Simulation summary

| Crystal | Space group | Case | Method | Remark | Result | measured |
|---|---|---|---|---|---|---|
| YAgSe$_2$ | C2/m | (100) plane strained biaxially by +1.5% | PET-MAD-S 1.6 (machine-learned potential) | - | ΔE vs. the undeformed cell 3.010 meV/atom; direction-averaged in-plane stress σ$_{ip}$ (positive for tension) 1.196 GPa | - |
| FeB$_2$ | R$\bar{3}$m | - | optB88-vdW | - | DOS near E$_F$ (about ±0.2 eV) 0.577 states/eV per atom | - |
| NaLaTi$_2$O$_6$ | P4/mmm | - | mBJ | doubtful | harmonic average of the effective mass of holes over crystal directions 1.659 m₀ | - |
| BaMgO$_2$ | P4/mmm | - | LDA | - | Voigt–Reuss–Hill shear modulus 51.66 GPa; polycrystalline Young's modulus (Hill) 132.5 GPa; stiffness matrix element C11 160.0 GPa; stiffness matrix element C12 80.04 GPa; stiffness matrix element C13 59.77 GPa; stiffness matrix element C33 194.1 GPa | - |
| Mn$_5$Co$_6$Ga | Cmmm | - | r²SCAN | without LO-TO splitting | ω$_{max}$(Γ) 315 1/cm | - |
| cubic BaFeO$_3$ | Pm$\bar{3}$m | - | r2SCAN+SOC | - | DOS near E$_F$ (about ±0.2 eV) 0.138 states/eV per atom; largest on-site spin moment 3.449 μ_B; maximum absolute local orbital moment 0.015 μ_B | - |
| MgRh$_4$Al$_3$ | Cmmm | - | MS-PBEl | doubtful: it includes the strain energy of another functional's geometry | formation energy -1.07 eV atom⁻¹ | - |
| chalcopyrite CuInTe$_2$ | - | - | r²SCAN | - | stiffness matrix element C33 66.87 GPa; stiffness matrix element C44 29.89 GPa; VRH Poisson's ratio 0.306; polycrystalline P-wave velocity 3.631 km s⁻¹; v$_t$ (polycrystal) 1.920 km s⁻¹; Debye characteristic temperature from elastic data 204.9 K | Poisson's ratio 0.313, longitudinal speed of sound 3.52 km/s (at room temperature, by ultrasonic pulse-echo, on a polycrystal), transverse speed of sound 1.85 km/s (at room temperature, by ultrasonic pulse-echo, on a polycrystal), Debye temperature 195 K (calorimetric, specific heat) |
| YIrGe$_2$ | Cmcm | - | r²SCAN | - | cell length a 4.162 angstrom; lattice constant b 16.91 angstrom; lattice constant c 4.399 angstrom; density 9.148 g/cc; mean nearest-neighbor separation 2.584 angstrom; shortest Y–neighbor distance in the first coordination shell 3.118 angstrom | - |
| Sc$_2$PdSb$_3$ | P$\bar{4}$m2 | - | r²SCAN | - | formation energy -0.68 eV atom⁻¹ | - |
| Ba6Bi3N2 | I4/mmm | -2% uniaxial strain along [110] | HISS | doubtful: it relaxed to a cell whose proportions differ from the given one's by over 8% | theoretical E$_{gap}$ 0.00 eV | - |
| ordered Hg$_{0.5}$Zn$_{0.5}$S$_{0.5}$Se$_{0.5}$ | R3m | (0001) plane strained biaxially by -1.5% | LDA | without LO-TO splitting | ω$_{max}$(Γ) 286 1/cm | - |